1. orthorhombic BaLaAgTe2Se [Cmcm]: r²SCAN+rVV10 field gradient Vzz (Ag) -1.87 ×10²¹ V/m², field gradient's asymmetry (Ag) 0.28, field gradient Vzz (Ba) -1.81 ×10²¹ V/m², field gradient's asymmetry (Ba) 0.35, quadrupole coupling size (Ba) 10.3 MHz, highest NQR line (Ba) 5.26 MHz
2. orthorhombic BaSrMgSbAs [Cmc21]: r²SCAN+rVV10 mean electron mass 0.43 m_e
3. tetragonal LaSc2Ag2 [P4/mbm]: r2SCAN meta-GGA largest spin moment within a sphere 0.15 μB
4. orthorhombic Ti6InSn [Amm2]: r2SCAN meta-GGA volume 18.1 Å³/atom
5. orthorhombic IrPTe [Pca21]: r2SCAN meta-GGA energy above hull 5 meV/atom, cohesive energy 4.84 eV/atom, density 10.4 g/cm³, formation energy with spin-orbit coupling -0.566 eV/atom
6. monoclinic Sc2Zr2Co2In5 [P2/m]: r2SCAN meta-GGA electrons per atom (filled shells, In 5s) 1.1, band centre from the Fermi level (filled shells, In 5s) -5.76 eV, electrons per atom (filled shells, In 5p) 2.2, band centre from the Fermi level (filled shells, In 5p) -2.75 eV
7. K2(OH)Cl [P21/m]: r2SCAN meta-GGA quadrupole coupling size (H) 0.319 MHz, highest NQR line (H) 0.239 MHz, field gradient Vzz (Cl) -0.63 ×10²¹ V/m², field gradient's asymmetry (Cl) 0.18, quadrupole coupling size (Cl) 1.24 MHz, highest NQR line (Cl) 0.622 MHz
8. Sr2Ir3PdSi4 [P-4m2]: r2SCAN meta-GGA states at the Fermi level 0.59 per eV per atom
9. trigonal Ti3Nb2Ga [P-3m1]: r2SCAN meta-GGA net moment 0.00 μB/atom
10. tetragonal NpOCl3 [P42/mnm]: HSE06 hybrid DFT computed least direct gap 2.67 eV
11. trigonal LiAc3Mn2O9 [P-3m1]: r²SCAN+U distance to the next valence band of its spin 0.00 eV
12. rozenite (FeSO4·4H2O): r²SCAN+U+rVV10 volume 8.6 Å³/atom; vs observed: volume 9.04 Å³/atom (diffraction)
13. tetragonal NiIrO4 [I41md]: r²SCAN+U interband ε2 (3 eV) 3.7, interband ε2 (5 eV) 3.7
14. trigonal RbSmCdCl6 [P-31c]: r²SCAN+rVV10 electron mass (in the ab plane) 0.81 m_e, electron mass (along c) 7.1 m_e
15. cubic La4Mn6O19 [I23]: r²SCAN+U computed whole band gap of the insulating spin 2.77 eV
16. tetragonal Mg2Rh5SiB2 [P4/mbm]: r2SCAN meta-GGA resistivity times mean free path along worst axis 36.7 ×10⁻¹⁶ Ω m²
17. orthorhombic Au3Ga [Imm2]: r2SCAN meta-GGA colour CIELAB (L*) 86, colour CIELAB (a*) 1, colour CIELAB (b*) 8, colour CIELAB (C*) 8
18. orthorhombic MnRuSi2 [Pmma]: r2SCAN meta-GGA field gradient Vzz (Mn) 1.44 ×10²¹ V/m², field gradient's asymmetry (Mn) 0.51, quadrupole coupling size (Mn) 11.5 MHz, highest NQR line (Mn) 3.31 MHz, field gradient Vzz (Ru) -0.52 ×10²¹ V/m², field gradient's asymmetry (Ru) 0.36
19. monoclinic LiFeVSe3 [P21/m]: r2SCAN meta-GGA states at the Fermi level 0.12 per eV per atom
20. tetragonal CaScSe2 [P4/nmm]: r2SCAN meta-GGA energy of formation -2.01 eV/atom
21. orthorhombic Sr2VMoO6 [Cmme]: r²SCAN+U energy above hull 19 meV/atom, density 5.70 g/cm³
22. monoclinic ScAm2NbO6 [P21/c]: r²SCAN shifted to the HSE06 gap refractive index at 589 nm (at 17° from c) 0.75, refractive index at 589 nm (along b) 0.80, refractive index at 589 nm (at 18° from a) 0.64
23. 2H-MoS2 [P63/mmc]: r²SCAN+rVV10 elastic constant (C11) 232 GPa, elastic constant (C12) 61.0 GPa, elastic constant (C13) 10.4 GPa, elastic constant (C33) 48.7 GPa, elastic constant (C44) 15.4 GPa; vs observed: C11 238 GPa, C13 23 GPa, C33 52 GPa (2H, picosecond interferometry), C44 18.08 GPa (Raman interlayer shear modes)
24. CuMnSnSe4 [Imma]: HSE06 hybrid DFT computed band gap 0.00 eV
25. cubic HeZn6O6 [Pm-3]: r2SCAN meta-GGA distance to the next valence band 0.00 eV
26. tetragonal V7Ga [I4/mmm]: r2SCAN meta-GGA field gradient Vzz (Ga) 1.47 ×10²¹ V/m², field gradient's asymmetry (Ga) 0.00, quadrupole coupling size (Ga) 6.07 MHz, highest NQR line (Ga) 3.03 MHz
27. monoclinic PbYbF7 [P21]: r²SCAN shifted to the HSE06 gap refractive index at long wavelengths 1.49, electronic permittivity 2.23, refractive index at 589 nm 1.50, birefringence at long wavelengths 0.018, birefringence at 589 nm 0.019, Abbe number 77
28. orthorhombic SrGaO(BO3) [Pccn]: r2SCAN meta-GGA quadrupole coupling size (Ga) 9.94 MHz, highest NQR line (Ga) 5.59 MHz, field gradient Vzz (B) 2.55 ×10²¹ V/m², field gradient's asymmetry (B) 0.29, quadrupole coupling size (B) 2.50 MHz, highest NQR line (B) 1.27 MHz
29. tetragonal calcium copper tetrasilicate [P4/ncc]: r²SCAN+U electrons per atom (filled shells, Cu 3d) 9.2, band centre from the valence band top (filled shells, Cu 3d) -3.10 eV, electrons per atom (filled shells, Si 3p) 0.9, band centre from the valence band top (filled shells, Si 3p) -5.45 eV, electrons per atom (filled shells, O 2p) 5.2, band centre from the valence band top (filled shells, O 2p) -3.45 eV
30. tetragonal Ba5Ag2Bi [I4/mcm]: r2SCAN meta-GGA nearest neighbours (Ag–Ag) 3.10 Å, nearest neighbours (Ba–Ag) 3.50 Å, nearest neighbours (Ba–Bi) 3.79 Å
31. orthorhombic TlIn2SnBr5 [Cmc21]: r²SCAN+rVV10 mean Bader basin volume (Tl) 34.6 Å³, mean Bader basin volume (In) 32.6 Å³, mean Bader basin volume (Sn) 23.6 Å³, mean Bader basin volume (Br) 38.8 Å³
32. triclinic C17H16O3S [P-1]: r²SCAN+rVV10 mean Bader basin volume (C) 10.3 Å³, mean Bader basin volume (H) 6.6 Å³, mean Bader basin volume (O) 16.3 Å³, mean Bader basin volume (S) 6.7 Å³